| Formula | Symmetry | Case | Method | Result | experiment |
|---|---|---|---|---|---|
| C3Sc4 | I-43d, cubic | Ta replacing Sc (TaSc), 1 in 16 | r²SCAN | lattice constant a 7.191 Å; mean distance from the doped site to its 3 nearest neighbours 2.141 Å; change in volume per atom -1.151 % | - |
| Bi2Po2Se | R-3m, rhombohedral | - | r2SCAN+D3(BJ) | lattice constant a 4.370 Å; lattice constant c 31.09 Å | - |
| sodium permanganate (NaMnO4) | P21/c, monoclinic | - | r²SCAN | lattice constant a 5.679 Å; lattice constant b 8.354 Å; lattice constant c 8.907 Å | a = 5.73 Å (single crystal, single-crystal X-ray diffraction, on the paper's own axes) |
| CeGeTi | P4/nmm, tetragonal | - | PBEsol | lattice constant a 3.999 Å; lattice constant c 7.734 Å; density 6.998 g/cm³; mean distance to the nearest neighbour 2.786 Å; shortest distance between two atoms 2.682 Å | a = 4.143, c = 7.96 Å (powder X-ray diffraction) |
| Ag2CoNi2Rh | P1, triclinic | - | PBEsol | lattice constant a 2.663 Å; lattice constant b 5.116 Å; lattice constant c 6.212 Å; density 10.43 g/cm³; mean distance to the nearest neighbour 2.495 Å; mean distance from Co to its 12 nearest neighbours 2.609 Å | - |
| Ru2WZn | P4/mmm, tetragonal | - | r²SCAN | lattice constant a 3.072 Å; lattice constant c 5.987 Å; density 13.27 g/cm³; mean distance to the nearest neighbour 2.636 Å; shortest distance between two atoms 2.635 Å | - |
| Mo2Nb3W2 | Fmmm, orthorhombic | - | r²SCAN | lattice constant a 3.206 Å; lattice constant b 4.560 Å; lattice constant c 31.81 Å; density 11.97 g/cm³; mean distance to the nearest neighbour 2.732 Å; mean distance from Nb to its 8 nearest neighbours 2.809 Å | - |
| Zr5Te4 | I4/m | Ta substituting for Zr (12-fold site), 10% Ta | r²SCAN | lattice constant a 10.77 Å; lattice constant c 3.884 Å; mean distance from the doped site to its 12 nearest neighbours 3.098 Å; change in volume per atom -1.508 % | - |
| Ga7PdY2 | C222, orthorhombic | La replacing Y (LaY), 1 in 6 | r²SCAN | lattice constant a 5.938 Å; lattice constant b 5.953 Å; lattice constant c 10.64 Å; mean distance from the doped site to its 16 nearest neighbours 3.319 Å; change in volume per atom 1.286 % | - |
| Al4Ga2P5Se | Cm, monoclinic | close pair | r²SCAN | lattice constant a 13.57 Å; lattice constant b 7.787 Å; lattice constant c 11.67 Å; shortest distance between the two Se atoms 3.944 Å | - |
| silver dimolybdate (Ag2Mo2O7) | P-1, triclinic | Mn replacing Ag (MnAg) (5-fold site), 1 in 8 | r²SCAN | lattice constant a 6.011 Å; lattice constant b 7.484 Å; lattice constant c 7.551 Å; mean distance from the doped site to its 5 nearest neighbours 2.112 Å; change in volume per atom -0.332 % | - |
| In8P5As3 | P3m1 | Si substituting for P (site 5 of 5), 1 in 15 | r²SCAN | lattice constant a 4.221 Å; lattice constant c 27.81 Å; mean distance from the doped site to its 4 nearest neighbours 2.563 Å; change in volume per atom 0.307 % | - |
| Br2ClIn | C2, monoclinic | - | HSE06+D3 | lattice constant a 6.632 Å; lattice constant b 11.68 Å; lattice constant c 6.756 Å; density 4.127 g/cm³; mean distance to the nearest neighbour 2.611 Å; β of the conventional cell 107.5 ° | - |
| BaGa4O8Sr | Imm2, orthorhombic | Pb replacing Ga (PbGa), 1 in 8 | r²SCAN | lattice constant a 8.402 Å; lattice constant b 9.429 Å; lattice constant c 5.364 Å; mean distance from the doped site to its 4 nearest neighbours 2.187 Å; change in volume per atom 3.456 % | - |
| H6K2O6Sn | R-3, rhombohedral | - | r²SCAN | lattice constant a 6.560 Å | a = 6.54 Å (Na2Sn(OH)6 type) |
| Rh2O3(II)-type alumina | - | Ge replacing Al (GeAl), 1 in 16 | HSE06 | lattice constant a 7.032 Å; lattice constant b 4.813 Å; lattice constant c 4.970 Å; mean distance from the doped site to its 6 nearest neighbours 2.054 Å; change in volume per atom 1.654 % | - |
| RhNi7 | Fm-3m | Pt substituting for Ni (next to 10 Ni and 2 Rh), 1 in 28 | PBEsol | lattice constant a 7.072 Å; mean distance from the doped site to its 12 nearest neighbours 2.543 Å; change in volume per atom 1.529 % | - |
| YMnPt6 | P4/mmm | Fe substituting for Pt (next to 8 Pt and 4 Y), 1 in 24 | r²SCAN | lattice constant a 4.017 Å; lattice constant c 7.974 Å; mean distance from the doped site to its 12 nearest neighbours 2.868 Å; change in volume per atom -0.170 % | - |
| BaSc4Al5 | P4/mmm | Ga substituting for Al (site 3 of 3), 1 in 20 | r²SCAN | lattice constant a 3.494 Å; lattice constant c 17.76 Å; mean distance from the doped site to its 14 nearest neighbours 3.132 Å; change in volume per atom -0.128 % | - |
| A15 AuTi3 | - | Hf replacing Au (HfAu), 1 in 8 | r²SCAN | lattice constant a 5.108 Å; mean distance from the doped site to its 12 nearest neighbours 2.896 Å; change in volume per atom 1.415 % | - |
| Al4AuPt | P4/mmm, tetragonal | - | r²SCAN | lattice constant a 4.197 Å; lattice constant c 6.000 Å | - |
| Si6Ta5Ti5 | Amm2, orthorhombic | - | r²SCAN | lattice constant a 5.064 Å; lattice constant b 13.17 Å; lattice constant c 7.366 Å | - |
| Ir2P2Y | - | (100) film, about 8 Å thick (on the ordered crystal's own axes) | PBEsol | lattice constant a 4.076 Å; lattice constant b 9.492 Å; mean distance to the nearest neighbour 2.447 Å; height between the outermost atoms 6.610 Å | - |
| Al4Cu2Fe | I4/mmm, tetragonal | - | r²SCAN | lattice constant a 4.056 Å; lattice constant c 11.67 Å | - |